Simulation summary

tetragonal MnGeP₂ (space group I-42d, #122), on the r2SCAN structure by G0W0 from r2SCAN => calculated bandgap energy 1.66 eV
scheelite-type CaMoO₄ (space group I4₁/a, #88), on the r2SCAN structure by DD-RSH-CAM with spin-orbit coupling => calculated bandgap energy 6.42 eV; vs measured: band gap = 3.87 eV (powder, optical band gap)
zinc-blende InSb (space group F-43m) by rev-vdW-DF2 => calculated bandgap energy 0.00 eV; vs measured: band gap = 0.17 eV (ZnS type, 298 K)
SrBi2Nb2O9 (space group Cmc21), on the r2SCAN structure by HSE06 with spin-orbit coupling => calculated bandgap energy 3.67 eV; vs measured: band gap = 3.43 eV (powder, UV-visible absorption edge)
trigonal CaMg₂Bi₂ (space group P-3m1, #164), on the r2SCAN+rVV10 structure by evGW0 => calculated bandgap energy 1.54 eV
vacancy-ordered double perovskite Rb2SnBr6 (space group Fm-3m), on the r2SCAN+rVV10 structure by G0W0 from r2SCAN, plus r2SCAN's shift by spin-orbit coupling => calculated bandgap energy 3.42 eV
orthorhombic I, on the r2SCAN+rVV10 structure by B3LYP (remark: it relaxed far from the starting structure) => calculated bandgap energy 2.01 eV; vs measured: band gap = 1.3 eV
T′-Nd₂CuO₄ by B3LYP (remark: 4f levels left out) => calculated bandgap energy 2.17 eV
Li2ZnGe (space group F-43m) by optB88-vdW => calculated bandgap energy 0.06 eV
monoclinic Rb₂Zn₃(SeO₃)₄ (space group P2₁/c, #14) by revPBE => calculated bandgap energy 4.14 eV
siderite (FeCO₃) by PBE0 => calculated bandgap energy 4.57 eV
chalcopyrite AgGaTe₂ by r2SCAN+D4 => calculated bandgap energy 0.79 eV; vs measured: band gap = 1.32 eV (chalcopyrite, direct)
monoclinic Hg₃Se₂Br₂ (space group C2/m, #12), on the r2SCAN+rVV10 structure by HISS => calculated bandgap energy 2.74 eV; vs measured: band gap = 2.22 eV (direct)
Pb3Bi2S6 (space group Cmcm) by MS2 => calculated bandgap energy 0.82 eV
orthorhombic CsVO₃ (space group Pbcm, #57) by BEEF-vdW => calculated bandgap energy 3.06 eV; vs measured: optical gap = 3.37 eV (powder, indirect, Tauc plot)
monoclinic Li₂In₂GeSe₆ (space group Cc, #9), on the r2SCAN+rVV10 structure by DFT-HSE06 => calculated bandgap energy 2.16 eV; vs measured: band gap = 2.3 eV (powder)
TlInP2Se6 (space group P-1) by HSE06+D3 (remark: D3 may have made this false) => calculated bandgap energy 2.23 eV
otavite (CdCO₃) (space group R-3c, #167) by HSE06+D3 => calculated bandgap energy 4.79 eV
InAlP2 (space group I-42d), on the r2SCAN structure by PBE0 => calculated bandgap energy 3.01 eV; vs measured: In0.5Al0.5P (zincblende random alloy, F-43m): smallest direct gap = 2.6 eV (film, low-temperature optical absorption)
defect chalcopyrite HgGa₂Se₄, on the r2SCAN+rVV10 structure by QSGW => calculated bandgap energy 2.48 eV; vs measured: band gap = 1.95 eV (300 K, unpolarized, optical absorption)
monoclinic Bi₇O₅F₁₁ (space group C2, #5) by r2SCANh => calculated bandgap energy 5.31 eV; vs measured: band gap = 4.05 eV (UV-vis diffuse reflectance)
ferberite (FeWO₄) (space group P2/c, #13), on the r2SCAN+U structure by G0W0 from HSE06 with spin-orbit coupling => calculated bandgap energy 2.21 eV
B1 SrSe by r2SCAN-L => calculated bandgap energy 2.54 eV; vs measured: band gap = 3.81 eV (single crystal, optical spectra)
hexagonal P₄O₁₀ (space group R3c, #161) by DFT-r2SCAN => calculated bandgap energy 6.64 eV; vs measured: P4O10 (amorphous): optical gap = 8.6 eV (UV absorption edge)
cubic Cs₂SnBr₆, on the r2SCAN+rVV10 structure by QSGW with the vertex => calculated bandgap energy 3.85 eV
thenardite-type Ag₂SO₄ by revTPSS => calculated bandgap energy 1.20 eV; vs measured: optical gap = 3.86 eV (at room temperature, by diffuse reflectance, on a polycrystalline sample)
monoclinic Ca₄GdO(BO₃)₃ (space group Cm, #8) by B3LYP => calculated bandgap energy 6.38 eV
monoclinic CoP₂ (space group P2₁/c, #14), on the r2SCAN structure by r2SCAN0 => calculated bandgap energy 1.40 eV; vs measured: band gap = 0.34 eV (powder, temperature dependence of resistivity)
zircon ErVO₄ by PBE0 (remark: 4f levels left out) => calculated bandgap energy 5.35 eV
rock-salt YbS (space group Fm-3m), on the r2SCAN structure by PBEsol with Hubbard-I f levels => calculated bandgap energy 0.90 eV; vs measured: optical gap = 0.98 eV (optical spectroscopy)
tetragonal Nd₄InSbS₉ (space group P4₃2₁2, #96), on the r2SCAN structure by r2SCANh (remark: 4f levels left out) => calculated bandgap energy 3.18 eV; vs measured: Nd4InSbS9 (tetragonal): band gap = 2.12 eV
orthorhombic CoFe₂O₄ (space group Imma, #74) by DFT-HSE06 => calculated bandgap energy 2.05 eV